Simulation summary

According to DFT-r2SCAN, Tm5Pd2Pb in I4/mcm has a mean atomic volume of 24.7 Å³/atom.
Experiment gives Sr2NBr (R-3m) a volume of 24.37 Å³/atom (diffraction). At the DFT-r2SCAN level, Sr2NBr (strontium nitride bromide) in R-3m shows a mean atomic volume of 24.5 Å³/atom.
At the DFT-r2SCAN level, BaScSn in P4/nmm shows a mean atomic volume of 34.5 Å³/atom.
According to r2SCAN+rVV10, AgTi2TaS6 in R-3 has a mean atomic volume of 19.3 Å³/atom.
At the DFT-r2SCAN level, Li3Mg2BiTe2 in I-4m2 shows a mean atomic volume of 27.5 Å³/atom.
According to DFT-r2SCAN, Np2NiC2 in I4/mmm has a mean atomic volume of 15.2 Å³/atom.
Experimentally, BaAgBi (P63/mmc) has a volume of 32.39 Å³/atom (diffraction). At the DFT-r2SCAN level, BaAgBi in P63/mmc shows a mean atomic volume of 33.5 Å³/atom.
At the DFT-r2SCAN level, NiRuP in P-62m shows a mean atomic volume of 12.3 Å³/atom.